Calculated properties

According to PET-OMAD-S (machine-learned potential), cubic ZnCd3S4 in P-43m has a compression modulus of 64 GPa. At the PET-OMAD-S (machine-learned potential) level, rhombohedral KScO2 in R-3m shows a compression modulus of 102 GPa. According to PBEsol, antiperovskite Ca3NBi in Pm-3m has a compression modulus of 59 GPa. At the PET-OMAD-S (machine-learned potential) level, rhombohedral SiSn in R-3m shows a compression modulus of 53 GPa. At the PET-OMAD-S (machine-learned potential) level, tetragonal PbFBr in P4/nmm shows a compression modulus of 43 GPa. At the PET-MAD-S 1.6 (machine-learned potential) level, hexagonal HfNb3N4 in P-6m2 shows a compression modulus of 248 GPa. At the MACE-MPA-0 (machine-learned potential) level, rhombohedral HfTiWC2 in R3m shows a compression modulus of 230 GPa. According to PET-OMAD-S (machine-learned potential), cubic Be5Pt in F-43m has a compression modulus of 166 GPa. At the PBEsol level, zinc-blende AlAs in F-43m (+1.5% uniaxial strain along [001]) shows a compression modulus of 71 GPa. When unstrained AlAs (F-43m) is measured, the bulk modulus is 78.1 GPa. According to LDA, AlB2-type ScB2 in P6/mmm has a compression modulus of 212 GPa. When it is measured, the bulk modulus is 196 GPa (powder, high-pressure X-ray diffraction). According to PBEsol, CsK3F4 in Pm-3m has a compression modulus of 30 GPa. At the PBEsol level, zincblende AlSb (+2.25% uniaxial strain along [111]) shows a compression modulus of 51 GPa. In the lab, unstrained AlSb (F-43m) shows a bulk modulus of 59.3 GPa (single crystal, 300 K). According to PBEsol, cubic Cs2GeF6 in Fm-3m has a compression modulus of 18 GPa. According to PBE, cubic Ti3AlGe in Pm-3m has a compression modulus of 91 GPa. At the PBE level, diamond (C) (at 12 GPa) shows a compression modulus of 477 GPa. In experiments on C (diamond, Fd-3m) at ambient pressure, the bulk modulus is 442 GPa (isothermal). At the PBEsol level, diamond cubic Sn shows a compression modulus of 41 GPa. Experimentally, it has a bulk modulus of 42.6 GPa (α (diamond cubic)).